Computed values

PBEsol run on HgCd2S3 [P3m1] finished: calculated minimum direct band gap = 0.325 eV
PBEsol run on tetragonal AlBAs2 [P-4m2] finished: transverse sound velocity v_t of the polycrystalline aggregate = 3.782 km s⁻¹, Debye temperature Θ_D from the average sound velocity = 476.5 K
PET-OMAD-S (machine-learned potential) run on L10 PdPt finished: G_Hill = 55.88 GPa, Young's modulus E in the Hill approximation = 155.5 GPa, highest Γ-point phonon frequency of the simulation cell = 223.5 cm-1, alloy formation energy referenced to the Fm-3m phases of palladium and platinum = -41.78 meV per atom, ν_VRH = 0.391, speed of sound (longitudinal, polycrystalline) = 4.284 km s⁻¹
PET-OMAD-S (machine-learned potential) run on SnSi [F-43m] finished: G_Hill = 30.09 GPa, Young's modulus E in the Hill approximation = 76.62 GPa, highest Γ-point phonon frequency of the simulation cell = 346.8 cm-1, alloy formation energy referenced to the Fd-3m phases of tin and silicon = 140.0 meV per atom, ν_VRH = 0.273, speed of sound (longitudinal, polycrystalline) = 4.613 km s⁻¹
PBEsol run on fcc Ti finished: electron-phonon coupling constant λ = 1.192, average distance an electron travels between collisions at room temperature = 1.628 nm; vs observed: Ti (P63/mmc): electron–phonon coupling constant 0.38 (empirical, from tunnelling, Tc and specific heat)
r2SCAN run on B1 ScN, biaxial ε_∥ = +2.25%, (001) plane (remark: without LO-TO splitting) finished: top zone-centre optical mode = 344 cm-1; vs observed: ScN (Fm-3m): highest zone-centre phonon 340.7 cm⁻¹ (film, spectroscopic ellipsometry)
LDA run on beta-brass (CuZn) finished: N(E) within ~0.2 eV of E_F = 0.237 states/eV per atom, average Fermi velocity = 13.12 10⁵ m/s, G_Hill = 38.76 GPa, Young's modulus E in the Hill approximation = 107.2 GPa, elastic modulus C11 = 159.2 GPa, elastic modulus C12 = 148.2 GPa; vs observed: shear modulus 36.9 GPa (298 K, Hill average of single-crystal elastic constants, ultrasonic), C11 129.1 GPa (experiment), C12 109.7 GPa (298 K, adiabatic); CuZn (bcc): Young's modulus 98.067 GPa (polycrystal)
PET-OMAD-S (machine-learned potential) run on cubic ordered Nb0.5Ta0.5Ru [Fm-3m] finished: lowest Γ-point phonon frequency excluding acoustic modes (imaginary reported as negative) = 133.1 cm-1